Calculations on monoclinic indium monoselenide in C2/m, No. 12 with r²SCAN+D3(BJ)-ATM (remark: doubtful: it relaxed to a cell whose proportions differ from the given one's by over 8%) yield a volume of 27.2 Å³ per atom.
Calculations on HfTi4N5 in R-3m, No. 166 ([11-20] axis strained uniaxially by +0.75%) with GGA-PBE yield a volume of 10.1 Å³ per atom.
With GFN1-xTB (tight binding), we obtain for HfTi3O8 in Cm, No. 8 (-2.4% biaxial strain parallel to (001)) a volume of 10.9 Å³ per atom.
Calculations on Hg2STe in P3m1, No. 156 with GGA-PBE yield a volume of 31.9 Å³ per atom.
Calculations on Pb2NI in R-3m, No. 166 with r²SCAN yield a volume of 26.0 Å³ per atom.
With PET-OMAD-S (machine-learned potential), we obtain for AlH3 in R-3c (-1.5% biaxial strain in the (10-10) plane) a volume of 7.8 Å³ per atom. In experiments on unstrained AlH3 (Pnnm), the volume is 9.52 Å³/atom (293 K, diffraction).
Calculations on Sn2STe in Cm, No. 8 with PW91 yield a volume of 29.2 Å³ per atom.
With GGA-PBEsol, we obtain for tetra-auricupride (AuCu) (at 6 GPa) a volume of 13.8 Å³ per atom. Measurements on AuCu (P4/mmm) at ambient pressure find a volume of 14.39 Å³/atom (diffraction).
Calculations on Ni2AsSb in P-6m2, No. 187 ([11-20] axis strained uniaxially by +1.5%) with r²SCAN yield a volume of 15.7 Å³ per atom.
Calculations on ZrMnCoAl in F-43m, No. 216 with SevenNet-0 (machine-learned potential) yield a volume of 14.3 Å³ per atom.
With PET-OMat-S (machine-learned potential), we obtain for VFe2 in P-3m1 a volume of 11.5 Å³ per atom.
With GGA-PBEsol, we obtain for Sn2RuTaO6 in Pmm2, No. 25 a volume of 12.8 Å³ per atom.
With PBE+D3, we obtain for Ga4Te3Se in P3m1, No. 156 a volume of 29.6 Å³ per atom.
With SevenNet-0 (machine-learned potential), we obtain for Zr3O in R-3c, No. 167 a volume of 18.3 Å³ per atom. When it is measured, the volume is 17.83 Å³/atom (diffraction).
With PET-OMat-S (machine-learned potential), we obtain for PtNiSn2 in P-3m1, No. 164 a volume of 19.1 Å³ per atom.
Calculations on TaIrAl2 in I-4m2 with MACE-MPA-0 (machine-learned potential) yield a volume of 15.3 Å³ per atom.